Computed values

Pb2B2O5 (#1) was studied in r²SCAN, where its shear modulus μ equals 28 GPa and its E-modulus equals 71 GPa.

Within r²SCAN, CaIn (#221) is found to have a shear modulus μ of 20 GPa and an E-modulus of 52 GPa.

BaHgS2 (#26) was studied in r2SCAN+rVV10, where its shear modulus μ equals 20 GPa and its E-modulus equals 51 GPa.

Within r²SCAN, CaSc2Cu4Si4 (#71) is found to have a shear modulus μ of 80 GPa and an E-modulus of 194 GPa.

Within r2SCAN+rVV10, Sc3GaO (#221) is found to have a shear modulus μ of 76 GPa and an E-modulus of 187 GPa.

Experiment gives Cu3Sn (Pmmn) a shear modulus of 41.69 GPa (293 K, from Young's modulus and Poisson's ratio measured in compression). Experiment gives Cu3Sn (phase not stated) a Young's modulus of 132 GPa. Within r²SCAN, Cu3Sn (#194) is found to have a shear modulus μ of 45 GPa and an E-modulus of 119 GPa.

Within r2SCAN+D4, VSe5 (#63) is found to have a shear modulus μ of 15 GPa and an E-modulus of 38 GPa.

Within r²SCAN, MgBeSi2P4 (#82) is found to have a shear modulus μ of 52 GPa and an E-modulus of 130 GPa.